optB88-vdW run on titanium monosilicide in Cmmm, #65, +4.5% biaxial strain in the (001) plane finished: V/N = 15.5 Å^3/atom
LDA run on vanadium(IV) sulfide in P-3m1, #164, +2.4% biaxial strain in the (0001) plane finished: V/N = 16.0 Å^3/atom
PET-OMAD-S+D3(BJ) (machine-learned potential) run on H2SeO3 in P1, #1 finished: V/N = 10.5 Å^3/atom
PBEsol run on NbW3 in Cmmm, #65 finished: V/N = 16.1 Å^3/atom
PBE+D2 run on tin(IV) oxide in Fd-3m, #227 finished: V/N = 29.3 Å^3/atom [lab value: SnO2 (P42/mnm): volume = 11.97 Å³/atom (diffraction)]
MACE-MPA-0 (machine-learned potential) run on MgIr2O4 in Fd-3m, #227 finished: V/N = 11.7 Å^3/atom
PW91 run on Cd2AsCl in P3m1, -2% uniaxial strain along [0001] finished: V/N = 30.6 Å^3/atom
PBEsol+D3(BJ) run on α-quartz germanium(IV) oxide finished: V/N = 13.1 Å^3/atom [lab value: volume = 13.54 Å³/atom (298 K, diffraction)]
PBEsol run on Mo3Fe3In2 in R-3m, #166 finished: V/N = 14.5 Å^3/atom
rigid-ion Morse (force field) run on rhombohedral barium metatitanate, +3% uniaxial strain along [0001] (remark: doubtful) finished: V/N = 13.1 Å^3/atom [lab value: unstrained BaTiO3 (R3m): volume = 12.84 Å³/atom (diffraction)]
LDA run on HfWO5 in Pmn2_1, #31 finished: V/N = 13.8 Å^3/atom
PET-MAD-S 1.6 (machine-learned potential) run on CuGaS2 in Pmn21 finished: V/N = 18.8 Å^3/atom [lab value: CuGaS2 (I-42d): volume = 18.72 Å³/atom (diffraction)]
MACE-MPA-0 (machine-learned potential) run on Si5C4Ge in I-4m2, #119 finished: V/N = 12.2 Å^3/atom
PBEsol run on MgZnSi2O6 in R3, #146, -2.4% uniaxial strain along [11-20] finished: V/N = 8.8 Å^3/atom
Tersoff (force field) run on Ge3Si in P-3m1, #164 finished: V/N = 21.9 Å^3/atom
PBEsol run on HfTiS4 in P-4m2, #115 finished: V/N = 18.6 Å^3/atom
LDA run on Sc3BSn in Pm-3m, +1% uniaxial strain along [111] finished: V/N = 18.9 Å^3/atom [lab value: unstrained Sc3BSn (Pm-3m): volume = 19.10 Å³/atom (diffraction)]
r2SCAN run on InScAl2N4 in P-42m, #111 finished: V/N = 12.5 Å^3/atom
PET-OMat-S (machine-learned potential) run on Pb4SeS3 in Pm-3m, -1.2% biaxial strain in the (001) plane finished: V/N = 27.3 Å^3/atom
MACE-MPA-0 (machine-learned potential) run on CrFeO3 in R-3, -1.2% uniaxial strain along [0001] finished: V/N = 10.5 Å^3/atom
PBEsol run on cinnabar-phase mercury(II) selenide finished: V/N = 23.0 Å^3/atom [lab value: HgSe (F-43m): volume = 28.15 Å³/atom (diffraction)]
r2SCAN run on thallium bismuth disulfide in R-3m, #166, at 2 GPa finished: V/N = 26.2 Å^3/atom [lab value: TlBiS2 (R-3m) at ambient pressure: volume = 26.59 Å³/atom (295 K, diffraction)]
rev-vdW-DF2 run on TaWS4 in P-6m2, -1.5% biaxial strain in the (0001) plane finished: V/N = 18.2 Å^3/atom
PBE run on Ti2GaAl in Pmmm, #47, +1% biaxial strain in the (001) plane finished: V/N = 16.2 Å^3/atom
PET-OMAD-S (machine-learned potential) run on Zn2Hg2Se3Te in Pm, -1.2% uniaxial strain along [100] finished: V/N = 26.7 Å^3/atom
MACE-MPA-0 (machine-learned potential) run on Y2TaNbO8 in C2, -1.5% uniaxial strain along [001] finished: V/N = 12.7 Å^3/atom
PET-MAD-S 1.6 (machine-learned potential) run on CSiO4 in Imm2, #44, at 7.5 GPa finished: V/N = 11.4 Å^3/atom
r2SCAN run on Nb2CSi in R-3m, #166 finished: V/N = 14.2 Å^3/atom
MACE-MPA-0 (machine-learned potential) run on W3MoC4 in Amm2, #38 finished: V/N = 10.3 Å^3/atom
LDA run on Ag2NiSn in Fm-3m, #225 finished: V/N = 15.8 Å^3/atom
MACE-MPA-0 (machine-learned potential) run on GeS in R3m finished: V/N = 21.0 Å^3/atom [lab value: GeS (Pnma): volume = 20.48 Å³/atom (diffraction)]
Stillinger-Weber (force field) run on HgZn2SeTe2 in Imm2, #44 finished: V/N = 28.1 Å^3/atom